Calculated properties

DFT (PBEsol) run on spinel Fe2GeO4, spin polarization neglected finished: volume per atom = 9.8 A^3/atom; vs observed: Fe2GeO4 (Fd-3m): volume = 10.63 Å³/atom (diffraction)
PW91 run on FeLaLu2O6 (Amm2) finished: magnetic moment = 0.50 μB per atom
DFT (PBE) run on Fe5Mn2 (R-3m), uniaxial strain ∥ [0001]: +1.5% (remark: doubtful) finished: calculated VBM–CBM gap = 0.00 eV
EAM (force field) run on FeNi3 (R-3m), +1% (11-20) biaxial strain finished: ΔE vs. the undeformed cell = 2.910 meV/atom, direction-averaged in-plane stress σip (positive for tension) = 4.268 GPa
DFT (r2SCAN) run on NaBiSTe (Pmm2) (remark: doubtful: it includes the strain energy of another functional's geometry) finished: formation enthalpy = -0.61 eV per atom
PBE+D3(BJ) run on MoReS8W2 (Pmm2), -0.75% (010) biaxial strain finished: cell length a = 3.123 Å, unit-cell edge length b = 12.11 Å, lattice parameter c = 5.415 Å, crystallographic density Dx = 7.353 g/cc, mean NN distance = 2.394 Å, d_min(S–first shell) = 2.375 Å
MACE-MPA-0 (machine-learned potential) run on O7Sc2SiTi (Cm), uniaxial strain ∥ [100]: -0.5% finished: volume per atom = 12.6 A^3/atom
DFT (PBE) run on tetragonal PTO finished: volume per atom = 14.0 A^3/atom; vs observed: volume = 12.62 Å³/atom (298 K, diffraction)
DFT (PBE) run on Fe2RuNi (P4/mmm), on the lattice of Fe2CoNi (remark: doubtful) finished: magnetic moment = 1.48 μB per atom
PET-OMat-S (machine-learned potential) run on TaNbCN (P3m1), -1.2% uniaxial strain along [0001] finished: volume per atom = 11.3 A^3/atom
DFT (LDA) run on As2Ga2InP (Imm2), -1% (001) biaxial strain finished: calculated VBM–CBM gap = 0.33 eV
AM05 run on GeMg4O8Si (P3m1) finished: volume per atom = 11.0 A^3/atom
r2SCAN+SOC run on As4Ge3 (P-43m) finished: calculated smallest valence-to-conduction band gap at the same k-point = 0.401 eV
DFT (LDA) run on Al3AsGaP3 (R3m) finished: hole effective mass mh* harmonically averaged over directions = 0.282 m_e
PBE+D3(BJ) run on MoNbSe2Te2 (Pm) finished: volume per atom = 22.9 A^3/atom
DFT (PBEsol) run on CFTS (Fmm2), +1.5% strain along [100], no Poisson relaxation finished: maximum local spin moment = 3.008 μ_B, ΔE vs. the undeformed cell = 1.521 meV/atom, uniaxial stress (+ tensile, − compressive) = 1.871 GPa
DFT (PBE) run on titanium orthosilicate (Cmmm) finished: hole effective mass mh* harmonically averaged over directions = 1.897 m_e
DFT (PBE) run on hcp silver (P63/mmc) finished: volume per atom = 18.0 A^3/atom; vs observed: volume = 17.81 Å³/atom (diffraction)
DFT (PBEsol) run on GaInNSb (R3m) (remark: doubtful) finished: average Fermi velocity = 4.461 10⁵ m/s
MACE-MPA-0 (machine-learned potential) run on Ag4P2Sr (R-3m) finished: lowest zone-center optical phonon frequency (negative if imaginary) = 58.03 cm⁻¹
Stillinger-Weber (force field) run on Cd2STe (P3m1) finished: shear modulus (VRH average) = 26.17 GPa, Young's modulus (Voigt–Reuss–Hill average) = 66.59 GPa, c11 = 81.09 GPa, c12 = 31.33 GPa, c13 = 29.95 GPa, c33 = 94.60 GPa
DFT (PBE) run on CoNiSi4 (R-3m) finished: volume per atom = 13.0 A^3/atom
hybrid DFT (HSE06) run on CdS2Se2Zn3 (R3m), +2.4% biaxial strain in (11-20), no Poisson relaxation finished: calculated VBM–CBM gap = 2.09 eV
DFT (r2SCAN) run on Cr3O8Sn (C2/m) (remark: doubtful: it includes the strain energy of another functional's geometry) finished: formation enthalpy = -2.04 eV per atom